DFT results

Crystal	Symmetry	Case	expt.	Theory	Remark	Result
BeTe	P4_2/mnm, tetragonal	-	BeTe (F-43m): electronic permittivity = 6.9, refractive index = 2.65 (at 589 nm)	r²SCAN+D3(BJ)	-	direction-averaged optical dielectric constant 6.566; static refractive index n(0) averaged over directions 2.562; optical anisotropy Δn (ne − no) -0.050
HgMg2STe2	Imm2, orthorhombic	-	-	DFT (r2SCAN)	-	mean atomic volume 30.5 Å3/atom
ZrMg2O4	C2/m, monoclinic	-	-	DFT (PBEsol)	-	formation enthalpy -2.99 eV atom⁻¹
Bi5ZnBa4	C2/m, monoclinic	-	-	PET-MAD-S 1.6 (machine-learned potential)	-	mean atomic volume 38.0 Å3/atom
HfGe	P6_3/mmc, hexagonal	NiAs-type starting geometry	HfGe (Pnma): band gap = 0 eV (metallic, no gap)	DFT (PBEsol)	-	calculated Eg 0.00 eV
Hf2CCd	R3m, rhombohedral	-	-	MACE-MPA-0 (machine-learned potential)	-	elastic constant C44 48.94 GPa; Hill-averaged Poisson ratio 0.271; longitudinal wave velocity of the polycrystalline aggregate 4.095 km s⁻¹; isotropic aggregate VS 2.297 km s⁻¹; elastic Debye temperature θD 292.0 K
BaAl2Se4	I422	-	-	DFT (PBEsol)	-	CBM effective mass 0.36 m_0
HfTiRuPtSb2	Cc	-	-	DSH+SOC	-	calculated Eg 1.34 eV
TiSiO4	Cmmm	-	-	vdW-DF2	-	CBM effective mass 0.92 m_0
ZrSn2S2Se4	P3m1	-	-	HSE06+D3(BJ)	-	CBM effective mass 0.52 m_0
CdRb2O2	Ibam, orthorhombic	-	-	r²SCANh	-	calculated Eg 2.56 eV
Rh2CuAl4	P4/mmm	-	-	MS2	doubtful: it includes the strain energy of another functional's geometry	formation enthalpy -0.62 eV atom⁻¹
Pd8Pt2NbTa	C2/m, monoclinic	uniaxially strained by +4.5% along [100], zero transverse strain	-	hybrid DFT (HSE06)	-	mean density of states in a window of roughly ±0.4 eV centred on EF 0.416 states/eV per atom; strain energy per atom 26.01 meV atom⁻¹; uniaxial stress (tension positive) 11.37 GPa
Ru2Pt	I4/mmm	-	-	hybrid DFT (HSE06)	-	mean atomic volume 13.9 Å3/atom
ZnNi7	Fm-3m, cubic	-	-	OFR2	-	mean density of states in a window of roughly ±0.2 eV centred on EF 1.121 states/eV per atom; electron spin polarization in an energy window around EF -65.55 %; largest single-site spin moment (m_max) 0.522 μ_B
CdZn3Mg2Se4Te2	P1, triclinic	-	-	r²SCAN+D3(BJ)	-	direction-averaged optical dielectric constant 5.989; static refractive index n(0) averaged over directions 2.447